Simulation summary

Q: What does SevenNet-l3i5 (machine-learned potential) give for μ-Fe₇Nb₆ (space group No. 166) (+2% biaxial strain in the (0001) plane)?
A: The average volume per atom is 15 Å3/atom.

Q: What does Stillinger-Weber (force field) give for tetragonal HgCdS₂ (space group No. 115) (-2% uniaxial strain along [110])?
A: The average volume per atom is 25 Å3/atom.

Q: What does CHGNet 0.3.0 (machine-learned potential) give for Cu (space group Fm-3m)?
A: The average volume per atom is 12 Å3/atom.
As measured, it has a volume of 11.58 Å³/atom (diffraction).

Task: estimate the rev-vdW-DF2 result for orthorhombic Mo₃WS₈ (space group No. 25).
Answer: average volume per atom 18 Å3/atom

Q: What does PBE+D3(BJ) give for rhombohedral gallium monotelluride (GaTe) (space group No. 160)?
A: The average volume per atom is 30 Å3/atom.
In experiments on GaTe (C2/m), the volume is 29.94 Å³/atom (diffraction).

Q: What does SevenNet-0 (machine-learned potential) give for CdSO4 (space group Cmcm)?
A: The average volume per atom is 13 Å3/atom.
When CdSO4 (Pmn21) is measured, the volume is 12.12 Å³/atom (diffraction).

Task: estimate the DFT (PBE) result for trigonal Ga₂NP (space group No. 156) (-4.5% biaxial strain in the (0001) plane).
Answer: average volume per atom 15 Å3/atom

Q: What does DFT (PBE) give for In4AlGa3N7P (space group Pm) (+4.5% biaxial strain in the (001) plane)?
A: The average volume per atom is 15 Å3/atom.

Task: estimate the DFT (r2SCAN) result for cubic CuZr (space group No. 221) (+0.75% biaxial strain in the (001) plane).
Answer: average volume per atom 17 Å3/atom

Task: estimate the DFT (r2SCAN) result for monoclinic TiGe₃Si₂N₈ (space group No. 6).
Answer: average volume per atom 12 Å3/atom

Q: What does DFT (PBE) give for orthorhombic NiFe₇B₄ (space group No. 38) (at 10 GPa)?
A: The average volume per atom is 9 Å3/atom.

Task: estimate the AM05 result for wurtzite GaN (space group P63mc).
Answer: average volume per atom 11 Å3/atom
In the lab, it shows a volume of 11.52 Å³/atom (diffraction).

Task: estimate the DFT (LDA) result for monoclinic Ge₇Se₆Te (space group No. 12).
Answer: average volume per atom 22 Å3/atom

Q: What does SevenNet-l3i5+D3(BJ) (machine-learned potential) give for trigonal GaIn₃Se₃S (space group No. 156) (+0.75% biaxial strain in the (0001) plane)?
A: The average volume per atom is 28 Å3/atom.

Q: What does GFN1-xTB (tight binding) give for tetragonal AlIn₅P₆ (space group No. 115) (-1.2% uniaxial strain along [001])?
A: The average volume per atom is 26 Å3/atom.

Task: estimate the MACE-MPA-0+D3(BJ) (machine-learned potential) result for antifluorite potassium chlorostannate.
Answer: average volume per atom 27 Å3/atom
Experiment gives it a volume of 27.45 Å³/atom (diffraction).

Q: What does DFT (PBEsol) give for hexagonal RuMo (space group No. 187) (at 5 GPa)?
A: The average volume per atom is 14 Å3/atom.

Task: estimate the DFT (LDA) result for rhombohedral SbScSe₂Te (space group No. 160).
Answer: average volume per atom 26 Å3/atom

Q: What does MS2 give for orthorhombic magnesium metasilicate (MgSiO₃) (space group No. 44) (started as Cm)?
A: The average volume per atom is 9 Å3/atom.
Experiment gives MgSiO3 (Pbca) a volume of 10.42 Å³/atom (diffraction).

Task: estimate the GFN1-xTB (tight binding) result for rhombohedral AlB₅N₆ (space group No. 155) (+0.8% uniaxial strain along [11-20]).
Answer: average volume per atom 10 Å3/atom

Q: What does PET-OMat-S (machine-learned potential) give for tetragonal ScNaK₂F₆ (space group No. 123) (+0.8% biaxial strain in the (110) plane)?
A: The average volume per atom is 16 Å3/atom.
Measurements on unstrained ScNaK2F6 (Fm-3m) find a volume of 15.20 Å³/atom (diffraction).

Task: estimate the SevenNet-0 (machine-learned potential) result for B-Nb2O5 (space group C2/c).
Answer: average volume per atom 13 Å3/atom
As measured, Nb2O5 (C2/c) has a volume of 11.91 Å³/atom (diffraction).

Q: What does SevenNet-l3i5 (machine-learned potential) give for tetragonal CoMnTi₂ (space group No. 123)?
A: The average volume per atom is 13 Å3/atom.

Q: What does DFT (PBEsol) give for monoclinic Zr₂PbBaO₆ (space group No. 8)?
A: The average volume per atom is 15 Å3/atom.